First-principles data

Crystal; Space group; Case; Theory; Remark; Result; measured
Zr3NbN (zirconium niobium nitride); Pm-3m, #221; -; r²SCAN; -; "ν (Hill average) 0.276; longitudinal wave velocity of the polycrystalline aggregate 6.188 km/s; transverse wave speed cT in a polycrystalline solid 3.440 km/s; Debye temperature derived from elastic moduli 433.4 K"; -
NaBaSnNbO6; F-43m, #216; -; GGA-PBEsol; -; "ν (Hill average) 0.261; longitudinal wave velocity of the polycrystalline aggregate 7.103 km/s; transverse wave speed cT in a polycrystalline solid 4.040 km/s; Debye temperature derived from elastic moduli 566.3 K"; -
Mg3HgS4; P-43m; -; optB88-vdW; -; "ν (Hill average) 0.356; longitudinal wave velocity of the polycrystalline aggregate 4.785 km/s; transverse wave speed cT in a polycrystalline solid 2.261 km/s; Debye temperature derived from elastic moduli 263.9 K"; -
Be4RuGe (beryllium ruthenium germanide); F-43m, #216; -; r²SCAN; -; "ν (Hill average) 0.312; longitudinal wave velocity of the polycrystalline aggregate 6.657 km/s; transverse wave speed cT in a polycrystalline solid 3.477 km/s; Debye temperature derived from elastic moduli 546.4 K"; -
Y3SiN; Pm-3m, #221; -; r²SCAN; -; "ν (Hill average) 0.224; longitudinal wave velocity of the polycrystalline aggregate 6.220 km/s; transverse wave speed cT in a polycrystalline solid 3.709 km/s; Debye temperature derived from elastic moduli 445.5 K"; -
Ca2AlNbO6 (calcium aluminum niobium oxide); Fm-3m, #225; -; BEEF-vdW; -; "ν (Hill average) 0.250; longitudinal wave velocity of the polycrystalline aggregate 8.516 km/s; transverse wave speed cT in a polycrystalline solid 4.915 km/s; Debye temperature derived from elastic moduli 716.7 K"; -
VSi4 (vanadium silicide); Im-3m, #229; -; r²SCAN; -; "ν (Hill average) 0.245; longitudinal wave velocity of the polycrystalline aggregate 8.351 km/s; transverse wave speed cT in a polycrystalline solid 4.856 km/s; Debye temperature derived from elastic moduli 638.6 K"; -
fcc Ar; Fm-3m, #225; -; rVV10; -; ν (Hill average) 0.284; Poisson's ratio 0.25 (solid, 0 K, sonic)
LiLuPtGe (lithium lutetium platinum germanide); F-43m, #216; in the LiLuNiGe lattice; GGA-PBEsol; -; "ν (Hill average) 0.328; longitudinal wave velocity of the polycrystalline aggregate 4.735 km/s; transverse wave speed cT in a polycrystalline solid 2.393 km/s; Debye temperature derived from elastic moduli 328.0 K"; -
V3NiN (vanadium nickel nitride); Pm-3m, #221; in the V3PtN lattice; r²SCAN; doubtful; "ν (Hill average) 0.249; longitudinal wave velocity of the polycrystalline aggregate 7.483 km/s; transverse wave speed cT in a polycrystalline solid 4.328 km/s; Debye temperature derived from elastic moduli 625.5 K"; -
Rb2ScRuO6 (rubidium scandium ruthenium oxide); Fm-3m, #225; -; r²SCAN; -; "ν (Hill average) 0.248; longitudinal wave velocity of the polycrystalline aggregate 6.958 km/s; transverse wave speed cT in a polycrystalline solid 4.025 km/s; Debye temperature derived from elastic moduli 563.5 K"; -
Ti3NbN (titanium niobium nitride); Pm-3m, #221; -; GGA-PBEsol; -; "ν (Hill average) 0.299; longitudinal wave velocity of the polycrystalline aggregate 7.116 km/s; transverse wave speed cT in a polycrystalline solid 3.811 km/s; Debye temperature derived from elastic moduli 524.5 K"; -
Zr-Cu-Ga compound ZrCu4Ga; F-43m, #216; -; GGA-PBEsol; -; ν (Hill average) 0.427; -
KBaAs; F-43m; on the lattice of KBaSb; SOGGA; -; "ν (Hill average) 0.215; longitudinal wave velocity of the polycrystalline aggregate 2.688 km/s; transverse wave speed cT in a polycrystalline solid 1.620 km/s; Debye temperature derived from elastic moduli 150.4 K"; -
Ti6NiAl; Pm-3; -; r²SCAN; -; "ν (Hill average) 0.376; longitudinal wave velocity of the polycrystalline aggregate 5.893 km/s; transverse wave speed cT in a polycrystalline solid 2.630 km/s; Debye temperature derived from elastic moduli 352.8 K"; -
Ca-Ti-Ir-Al compound CaTiIrAl; F-43m, #216; -; r²SCAN; -; "ν (Hill average) 0.330; longitudinal wave velocity of the polycrystalline aggregate 5.114 km/s; transverse wave speed cT in a polycrystalline solid 2.574 km/s; Debye temperature derived from elastic moduli 335.5 K"; -
Lu2Zr2S7 (lutetium zirconium sulfide); Fd-3m, #227; -; r²SCAN; -; "ν (Hill average) 0.347; longitudinal wave velocity of the polycrystalline aggregate 4.997 km/s; transverse wave speed cT in a polycrystalline solid 2.418 km/s; Debye temperature derived from elastic moduli 284.5 K"; -
double perovskite Ba2MgWO6; Fm-3m; -; r²SCAN; -; "ν (Hill average) 0.248; longitudinal wave velocity of the polycrystalline aggregate 5.864 km/s; transverse wave speed cT in a polycrystalline solid 3.394 km/s; Debye temperature derived from elastic moduli 472.8 K"; -
Mo-Ni compound Mo7Ni; Im-3m, #229; -; GGA-PBEsol; -; "ν (Hill average) 0.322; longitudinal wave velocity of the polycrystalline aggregate 6.360 km/s; transverse wave speed cT in a polycrystalline solid 3.258 km/s; Debye temperature derived from elastic moduli 442.7 K"; -
Ba2NbIrO6 (barium niobium iridium oxide); Fm-3m, #225; -; LDA; -; "ν (Hill average) 0.301; longitudinal wave velocity of the polycrystalline aggregate 6.281 km/s; transverse wave speed cT in a polycrystalline solid 3.350 km/s; Debye temperature derived from elastic moduli 476.3 K"; -
Ta; Fd-3m, #227; -; BLYP; -; "ν (Hill average) 0.371; longitudinal wave velocity of the polycrystalline aggregate 4.089 km/s; transverse wave speed cT in a polycrystalline solid 1.850 km/s; Debye temperature derived from elastic moduli 231.3 K"; "Ta (Im-3m): longitudinal speed of sound 4.16 km/s (polycrystal), transverse speed of sound 2090 m/s (isotropic, derived from tabulated elastic moduli), Debye temperature 245 K (representative value); Ta (bcc, Im-3m): Poisson's ratio 0.34 (298 K)"
Hf-Fe-Rh-Al compound HfFeRhAl; F-43m, #216; -; GGA-PBEsol; -; "ν (Hill average) 0.270; longitudinal wave velocity of the polycrystalline aggregate 5.715 km/s; transverse wave speed cT in a polycrystalline solid 3.206 km/s; Debye temperature derived from elastic moduli 439.9 K"; -
Mo-Fe compound Mo3Fe; Pm-3n, #223; in the V3Fe lattice; r²SCAN; -; "ν (Hill average) 0.337; longitudinal wave velocity of the polycrystalline aggregate 7.960 km/s; transverse wave speed cT in a polycrystalline solid 3.951 km/s; Debye temperature derived from elastic moduli 572.2 K"; -
Y-Fe-Au compound Y3Fe2Au; P4/mmm, #123; -; GGA-PBEsol; -; "ν (Hill average) 0.312; longitudinal wave velocity of the polycrystalline aggregate 3.454 km/s; transverse wave speed cT in a polycrystalline solid 1.805 km/s; Debye temperature derived from elastic moduli 220.1 K"; -